Calculated properties

HSE run on ZnGeAsP in I212121 finished: calculated least direct gap = 1.68 eV, calculated band gap with spin-orbit coupling = 1.59 eV
HSE run on CuGa3As2Te2 in C2, No. 5 finished: calculated least direct gap = 0.99 eV
HSE run on zircon-type ScAsO4 in I41/amd, No. 141 finished: calculated least direct gap = 5.99 eV, calculated band gap with spin-orbit coupling = 5.99 eV
r2SCANh run on Tb3AuO6 (terbium gold oxide) in P-1, No. 2 (remark: 4f levels left out) finished: calculated least direct gap = 3.29 eV, calculated band gap with spin-orbit coupling = 3.20 eV
HSE run on SrAgO2 (strontium silver oxide) in C2/m, No. 12 finished: calculated least direct gap = 2.01 eV, density = 6.10 g/cm³, energy above competing phases = 23 meV/atom
r2SCANh run on K2W(O2)4 in R-3c, No. 167 finished: calculated least direct gap = 3.91 eV, calculated band gap with spin-orbit coupling = 3.90 eV, density = 3.95 g/cm³, energy above competing phases = 299 meV/atom
r2SCANh run on LiHgPO4 in Pnma, No. 62 finished: calculated least direct gap = 3.06 eV, density = 6.01 g/cm³, energy above competing phases = 36 meV/atom
HSE run on ordered Sc0.25Ga0.75N in Cm, No. 8 finished: calculated least direct gap = 3.46 eV, calculated band gap with spin-orbit coupling = 3.40 eV, density = 5.31 g/cm³, energy above competing phases = 133 meV/atom
HSE run on X2 phase Y2SiO5 finished: calculated least direct gap = 6.48 eV, density = 4.41 g/cm³, energy above competing phases = -34 meV/atom; vs expt.: optical gap = 6.69 eV (8 K), density = 4490 kg/m³, or 4.49 g/cm³ (I2/a setting)
r²SCAN run on ilmenite-type MgGeO3 finished: calculated least direct gap = 5.00 eV; vs expt.: MgGeO3 (Pbca): optical gap = 5.68 eV (polycrystal, 295 K, diffuse reflectance)
HSE run on NdBi2O4Cl in P4/mmm (remark: 4f levels left out) finished: calculated least direct gap = 2.79 eV
HSE run on Hg2Cd2ZnSe5 in C2 finished: calculated least direct gap = 0.93 eV, calculated band gap with spin-orbit coupling = 0.82 eV
HSE run on Hg4Se3S in P3221 finished: calculated least direct gap = 2.01 eV
HSE run on TmY15O24 (thulium yttrium oxide) in C2, No. 5 (remark: 4f levels left out) finished: calculated least direct gap = 5.68 eV, calculated band gap with spin-orbit coupling = 5.64 eV
HSE run on Ga2SiO5 in Pnnm, No. 58 finished: calculated least direct gap = 5.41 eV, density = 4.40 g/cm³, energy above competing phases = 17 meV/atom
HSE06+D3 run on Al2(CN2)3 in R-3c finished: calculated least direct gap = 4.25 eV, density = 2.52 g/cm³, energy above competing phases = 137 meV/atom
HSE run on HgCl2 in Pnma finished: calculated least direct gap = 4.11 eV; vs expt.: optical gap = 4.45 eV (300 K, optical absorption edge)
r2SCANh run on Ruddlesden–Popper Ba3Zr2O7 finished: calculated least direct gap = 4.70 eV, calculated band gap with spin-orbit coupling = 4.57 eV, density = 6.11 g/cm³, energy above competing phases = -1 meV/atom
PBE0 run on BiGaTeO6 in P312 finished: calculated least direct gap = 4.54 eV, calculated band gap with spin-orbit coupling = 3.72 eV, density = 7.24 g/cm³, energy above competing phases = -32 meV/atom; vs expt.: band gap = 3.49 eV (298 K, UV-vis diffuse reflectance)
HSE run on ordered Mg0.5Cd0.5Te in P-4m2, No. 115 finished: calculated least direct gap = 2.36 eV, calculated band gap with spin-orbit coupling = 2.08 eV
HSE run on Cu2BeGeS4 in I-42m finished: calculated least direct gap = 1.73 eV, calculated band gap with spin-orbit coupling = 1.64 eV, density = 4.03 g/cm³, energy above competing phases = 18 meV/atom
HSE run on B3 BeSe finished: calculated least direct gap = 5.44 eV; vs expt.: smallest direct gap = 5.5 eV (zincblende, direct gap at zone centre)
HSE run on LaCoN3 in P21/c finished: calculated least direct gap = 0.59 eV
HSE run on Ca2TeCl2 in P-3m1, No. 164 finished: calculated least direct gap = 4.10 eV